Calculated properties

- Ba2PtO3 in Immm: r2SCAN bulk modulus 101 GPa
- Sm2Mn2O7 in Fd-3m: r2SCAN bulk modulus 205 GPa
- Ba4Zr3O10 in I4/mmm: r2SCAN bulk modulus 138 GPa
- LiFeO2 in P41212: r²SCAN+U bulk modulus 85 GPa; vs measured: LiFeO2 (disordered rock salt, Fm-3m): bulk modulus = 152.8 GPa (300 K, synchrotron powder XRD)
- V16Se15S in Fmm2: r2SCAN bulk modulus 86 GPa
- Sc4Ni3Ru in Im-3m: r2SCAN bulk modulus 126 GPa
- K3Au3Sb2 in R-3m: r²SCAN+rVV10 bulk modulus 25 GPa
- NaSn2Te3 in Pnma: r²SCAN+rVV10 bulk modulus 31 GPa
- KGaGeSe4 in Pnnm: r²SCAN+rVV10 bulk modulus 19 GPa
- Ti4NbC3N2 in R-3m: r2SCAN bulk modulus 285 GPa
- YNi2Ga5 in Immm: r2SCAN bulk modulus 108 GPa
- Nb4FeP in P4/mcc: r2SCAN bulk modulus 194 GPa
- TlNiS in I41/a: r²SCAN+rVV10 bulk modulus 43 GPa
- BiMn2O5 in Pbam: r2SCAN bulk modulus 149 GPa; vs measured: bulk modulus = 138 GPa (synchrotron powder XRD in diamond anvil cell)
- Pb3SiO5 in P21: r2SCAN bulk modulus 34 GPa
- Cu2CdSiTe2S2 in C2: r²SCAN+rVV10 bulk modulus 69 GPa
- MgCo16Ru47 in Cm: r2SCAN bulk modulus 279 GPa
- Mg4NiO4(OH)2 in P-3m1: r²SCAN+U+rVV10 bulk modulus 105 GPa
- CaB12 in Fm-3m: r²SCAN+rVV10 bulk modulus 207 GPa
- Mo2C in Pbcn: r2SCAN bulk modulus 308 GPa; vs measured: bulk modulus = 307 GPa (by high-pressure x-ray diffraction)
- CrVW2O8 in C2/m: r²SCAN+U bulk modulus 243 GPa
- hcp Sc in P63/mmc: r2SCAN bulk modulus 57 GPa; vs measured: bulk modulus = 57 GPa (293 K, adiabatic)
- VMn2Al5 in I4/mmm: r2SCAN bulk modulus 109 GPa
- Gd3Tl5 in Cmcm: r2SCAN bulk modulus 59 GPa